DFT results

PBE gives InW3 (space group #225) a volume of 17 Å³ per atom. r2SCAN predicts that Na3Y3Se2S4 (space group #2) has a volume of 24 Å³ per atom. r2SCAN predicts that ordered Rb0.5K0.5Ba3 (space group #187) has a volume of 71 Å³ per atom. PBEsol gives HfTiO4 (space group C2/m) (remark: doubtful) a volume of 13 Å³ per atom. PBEsol predicts that moganite (SiO2) has a volume of 13 Å³ per atom. In experiments on it, the volume is 12.67 Å³/atom (298 K, diffraction). PET-OMat-S (machine-learned potential) gives Lu2Pd2In (space group #127) a volume of 21 Å³ per atom. PBEsol predicts that In2Sc3N5 (space group Immm) has a volume of 12 Å³ per atom. MACE-MPA-0 (machine-learned potential) predicts that Ni5PtSi3 (space group #38) (remark: doubtful: it relaxed to a cell whose proportions differ from the given one's by over 8%) has a volume of 12 Å³ per atom.